Computed values

Formula, Space group, System, Functional, Remark, Calculated band gap Eg [eV], lab value
sodium bismuthide (Na3Bi), Fm-3m, -, PBEsol, -, 0.00, "Na3Bi (bilayer (two triple layers), (001) oriented, P63/mmc): band gap = 0.41 eV (few layers, film, 2 layers, 5 K, scanning tunnelling spectroscopy)"
AlBNAs, R3m, "(11-20) slab, t_film = 4.9 Å", LDA, -, 0.30, -
niobium phosphide (NbP), I41md, "(110) slab, t_film = 8.2 Å", revTPSS, doubtful: so small a gap may close between the k-points, 0.03, "bulk NbP (I41md): band gap = 0 eV (a metal, no gap)"
MgZn2SeTe2, Imm2, -, PBE, -, 1.22, -
In2PAs, P3m1, "(11-20) surface, 4.2 Å film", GLLB-SC, -, 3.22, -
yttrium niobate (YNbO4), P2/c, "(001) slab, t_film = 7.9 Å", PBE, -, 3.54, bulk YNbO4 (C2/c): band gap = 4.4 eV (transmittance)
ZrB2, -, "(11-20) film, about 8 Å thick, with Sc for the outermost Zr", rev-vdW-DF2, -, 0.00, -
Zr3CN2, I4/mmm, "(001) surface, 20.8 Å film", r2SCAN, -, 0.00, -
zinc telluride (ZnTe), -, "(110) slab, t_film = 17.3 Å", r2SCAN, -, 2.07, "bulk ZnTe (sphalerite, F-43m): band gap = 2.25 eV (at Γ)"
TaAsP, C2/m, -, HSEsol, -, 0.00, -
ordered Cd0.5Zn0.5S, P3m1, -, HSE06@PBE, -, 2.27, -
tin monoxide (SnO), Pmn21, "2D form, number of layers: 4", LDA (VWN), -, 1.50, "SnO (P4/nmm): optical gap = 4.2 eV (nanostructure, 1 layer, electron energy-loss onset)"